Computed values

| Crystal | Symmetry | System | Functional | Result | experiment |
|---|---|---|---|---|---|
| PrIrGe | Pnma | - | DFT-HSE06 | calculated bandgap energy 0.00 eV | - |
| SrRh2B2N | I4/mmm | Ca substituting for Sr, 1 in 5 | DFT-r2SCAN | length of lattice vector a 3.834 Å; lattice constant c 10.15 Å; mean dopant-site bond length (CN = 4) 2.654 Å; volumetric strain based on volume per atom -0.849 % | - |
| ordered KI<sub>0.5</sub>Br<sub>1.5</sub> | C2/m | - | DFT-HSE06 | calculated bandgap energy 3.07 eV | - |
| Cs<sub>2</sub>MgCdP<sub>2</sub> | P-4m2 | cadmium-site indium, 1-in-8 replacement | PET-OMat-S (machine-learned potential) | substitution energy -0.04 eV | - |
| CuHfNS(11-20) slab | R-3m | 3.6 Å thick film | DFT-HSE06 | ionisation energy 5.87 eV | - |
| tin ditelluride | Pa-3 | - | DFT-PBEsol | V/N 34.8 Å³/atom | - |
| NbW<sub>6</sub>Mo | Cmmm | tungsten-site chromium (site 2 of 3), 1-in-24 replacement | DFT-r2SCAN | substitution energy 0.66 eV | - |
| Pt<sub>5</sub>Pd<sub>3</sub> | P4/mmm | - | DFT-HSE06 | D(E) averaged from about 0.2 eV below to about 0.2 eV above E<sub>F</sub> 1.264 states/eV per atom | - |
| Ba<sub>5</sub>Al<sub>6</sub> | P-6m2 | neutral antisite aluminum on the barium sublattice (14-fold site), 33 atoms per supercell | DFT-HSE06 | D(E) averaged from about 0.4 eV below to about 0.4 eV above E<sub>F</sub> 0.578 states/eV per atom | - |
| ScFe4P2 | P42/mnm | - | MACE-MPA-0 (machine-learned potential) | V/N 12.2 Å³/atom | - |
| Cu8Se | I4/mmm | (100) surface, 7.8 Å film | DFT-r2SCAN | γ<sub>surf</sub> 1.04 J m-2 | - |
| ordered Ba<sub>0.5</sub>Sr<sub>0.5</sub>Au<sub>2</sub> | P6/mmm | - | DFT-PBEsol | D(E) averaged from about 0.4 eV below to about 0.4 eV above E<sub>F</sub> 0.347 states/eV per atom | - |
| PtNiCu<sub>2</sub> | I4/mmm | - | HISS | D(E) averaged from about 0.4 eV below to about 0.4 eV above E<sub>F</sub> 0.427 states/eV per atom | - |
| cesium magnesium bromide | P6<sub>3</sub>/mmc | - | DFT-r2SCAN | formation energy -2.01 eV atom⁻¹ | - |
| CdZn<sub>2</sub>S<sub>3</sub>(010) slab | Cc | 17.6 Å thick film | DFT-r2SCAN | conduction band minimum below the vacuum level 3.85 eV | - |
| Cs2PdI2Cl4 | I4/mmm | - | DFT-r2SCAN | length of lattice vector a 8.223 Å; lattice constant c 8.916 Å | a = 8.146, c = 8.991 Å (diffraction) |